[DFT (PBEsol)] YSc2N3 (P2/m), neutral Y vacancy, 24-atom cell, from the pure elements: E_f = 9.3 eV
[PBEsol+D3] KO3Br (R3m, No. 160), (11-20) surface plane, 8.9 Å thin film: electron affinity (EA) = 2.3 eV
[r2SCANh] rutile titania (P42/mnm, No. 136), (110) surface plane, 16.2 Å thin film: electron affinity (EA) = 5.3 eV; vs measured: TiO2 (rutile, P42/mnm): electron affinity = 4 eV
[revPBE] zinc-blende tantalum monocarbide, (110) surface plane, 8.5 Å thin film (remark: doubtful: it includes the strain energy of another functional's geometry): surface energy σ = 2.1 J/m²; vs measured: TaC (phase not stated): mean surface energy = 1.29 J/m² (1373 K)
[DFT-LDA] NbSSe, sheet: work function φ = 6.0 eV
[DFT (PBEsol)] monoclinic hafnium dioxide (P21/c, No. 14), (010) surface plane, 5.2 Å thin film: ionisation energy = 3.9 eV
[hybrid DFT (HSE06)] SnGe2O6 (C2/c, No. 15), (001) surface plane, 8.0 Å thin film: calculated minimum direct band gap = 2.626 eV
[DFT (PBE)] Ag2NiSn, (100) film, about 9 Å thick (on the ordered crystal's own axes), with Cu for the outermost Ni: density of states within about 0.2 eV of the Fermi energy = 0.453 states/eV per atom
[DFT (r2SCAN)] ZrO2 (P42/nmc), (100) surface, 7.2 Å film: ionisation energy = 6.2 eV
[PET-MAD-S 1.6 (machine-learned potential)] B2 LaMg (Pm-3m, No. 221): volume per atom = 32 Å³ per atom; vs measured: volume = 31.29 Å³/atom (diffraction)
[r2SCAN+D3(BJ)] InGa3S4 (indium gallium sulfide) (P3m1, No. 156), As atom occupying a S lattice site (As_S) (site 2 of 4), substitution level 1/16 (remark: doubtful: the moment doesn't fit the electron count, so bands are partly filled on this k-mesh): net spin magnetic moment per cell = 0.779 μB, maximum spin magnetic moment on a single atom = 0.133 μB
[PBE+D3] InGaS2 (indium gallium sulfide) (R3m, No. 160), Pb atom occupying an In lattice site (Pb_In), substitution level 1/7: calculated largest Eg near the Fermi energy = 0.501 eV, calculated energy separation between the highest filled and lowest empty states = 0.000 eV
[HSE06@PBE] Cd3SeTe2 (I-4m2, No. 119), (100) surface plane, 9.0 Å thin film: electron affinity (EA) = 3.8 eV
[HSEsol] Mg2SnGeO6 (R3, No. 146) (remark: doubtful: it includes the strain energy of another functional's geometry): enthalpy of mixing ΔH_mix from the R32 end members MgGeO3 and MgSnO3 = -0.859 meV per atom
[SevenNet-0 (machine-learned potential)] Mg2GeSiO6 (R3), neutral Si-on-Ge antisite, 40-atom cell, from the pure elements: E_f = -2.8 eV
[DFT (PBE)] SnGeSb2Te5 (Cm, No. 8), neutral Te-site vacancy (V_Te) (site 4 of 5), 36-site supercell (remark: doubtful): net spin magnetic moment per cell = 0.493 μB, maximum spin magnetic moment on a single atom = 0.076 μB
[DFT (PBEsol)] Cd5S2Se2Te (I-4m2, No. 119), neutral Se-site vacancy (V_Se), 30-site supercell: mean outward relaxation of the nearest neighbours around the defect = -0.360 angstrom, largest atomic shift in the host crystal = 0.799 angstrom
[PET-MAD-S 1.6 (machine-learned potential)] WMoGeSi3 (Amm2, No. 38), (010) surface plane, 9.1 Å thin film: surface energy σ = 2.0 J/m²
[GFN1-xTB (tight binding)] Al2Ga2SbAs3 (Cmm2, No. 35): shear modulus (VRH average) = 22.65 GPa, VRH-averaged elastic modulus E = 60.39 GPa, highest Gamma-point phonon wavenumber of the calculated cell = 335.1 cm⁻¹, enthalpy of mixing ΔH_mix from the P-43m end members Al4SbAs3 and Ga4SbAs3 = -29.71 meV per atom, isotropic Poisson ratio (VRH) = 0.333, Vickers hardness (empirical model) = 3.420 GPa
[HSE06@PBE] NaSb (sodium antimonide) (P21/c, No. 14), (001) surface plane, 16.4 Å thin film: ionisation energy = 3.7 eV
[vdW-DF] SnGe3 (tin germanide) (C2/m, No. 12), (001) surface plane, d_slab = 7.1 Å, hydrogen termination: ionisation energy = 4.8 eV
[DFT (PBEsol)] Al3InGa2P2Sb4 (C2, No. 5): ΔEf = -0.2 eV atom⁻¹
[GLLB-SC] alpha-germanium monoselenide (Pnma, No. 62), isolated sheet, N = 2 layers: calculated minimum direct band gap = 1.737 eV; vs measured: GeSe (Pnma): smallest direct gap = 1.52 eV (nanostructure, 4 layers, diffuse reflectance)
[DFT (PBEsol)] L11 NiCu (R-3m, No. 166), (11-20) surface plane, 3.7 Å thin film: density of states within about 0.2 eV of the Fermi energy = 1.062 states/eV per atom, electron spin polarization in an energy window around EF = -50.58 %